Simulation summary

1. lead cadmium zinc selenide (PbCd$_{2}$ZnSe$_{4}$) (No. 8), -0.8% biaxial strain in the (010) plane: B3LYP calculated band gap 1.3 eV
2. InP3N4 (Cm): HSE06 calculated band gap 0.0 eV
3. B$_{2}$PbS$_{6}$Sr (No. 148): BEEF-vdW calculated band gap 0.3 eV
4. As$_{2}$BIn (No. 160): r²SCAN calculated band gap 0.0 eV
5. potassium cadmium hydride (K$_{2}$CdH$_{4}$) (No. 139): PBEsol calculated band gap 1.0 eV
6. vanadium nickel selenide (VNi$_{3}$Se$_{4}$) (No. 111), -1% biaxial strain in the (001) plane: HSEsol calculated band gap 0.0 eV
7. lutetium aluminum hydride (LuAlH$_{6}$) (No. 166), at 6 GPa: r²SCAN calculated band gap 2.6 eV
8. tin silicide (Sn$_{5}$Si$_{3}$) (No. 115), +2.25% shear strain between [110] and [001]: BEEF-vdW calculated band gap 0.0 eV
9. As$_{5}$Ga$_{6}$P (No. 5), +2% uniaxial strain along [100]: PBEsol calculated band gap 0.5 eV
10. Cd4Hg2SeSTe4 (C222), +1% biaxial strain in the (001) plane: CAM-B3LYP calculated band gap 3.1 eV
11. Ba$_{2}$Cl$_{2}$PTl (No. 187), +3% biaxial strain in the (0001) plane: LDA calculated band gap 0.4 eV
12. CuSiO3 (Pmma), -1.6% biaxial strain in the (001) plane: mBEEF (remark: not the ground state) calculated band gap 1.5 eV; vs experiment: unstrained CuSiO3 (dehydrated dioptase, R-3): band gap = 3.52 eV (powder, 300 K, UV-VIS reflectance)
13. ZrCoSi (Pnma), +1.5% biaxial strain in the (100) plane: r²SCAN calculated band gap 0.0 eV
14. PuPt (Pm-3m): r²SCAN calculated band gap 0.0 eV
15. SnAt2 (R-3m): HSE06 calculated band gap 1.5 eV
16. V$_{3}$IrRh intermetallic (No. 65): optB88-vdW calculated band gap 0.0 eV
17. calcium zirconium nitride (CaZrN$_{2}$) (No. 122): HSE06 calculated band gap 3.6 eV
18. Sc2SeTe2 (R-3m): HSE06 calculated band gap 0.8 eV
19. Pb$_{3}$SeTe$_{2}$ (No. 65): PBEsol calculated band gap 0.0 eV
20. Cu$_{2}$MgSSe$_{3}$Si (No. 8), +0.8% biaxial strain in the (001) plane: SCAN+rVV10 calculated band gap 1.3 eV
21. Be2Ge2P3Sb (C2): HSE06 calculated band gap 1.1 eV
22. Cu$_{2}$S$_{3}$SiTeZn (No. 8), Cm order with 50% unlike pairs: GW (G0W0@PBEsol) calculated band gap 1.5 eV
23. C2F6Se (P21/m), at 4.5 GPa: HSE06+D3 calculated band gap 4.4 eV
24. tantalum sulfide (TaS$_{2}$) (No. 160), at 6 GPa: r2SCAN+D3(BJ)-ATM calculated band gap 0.0 eV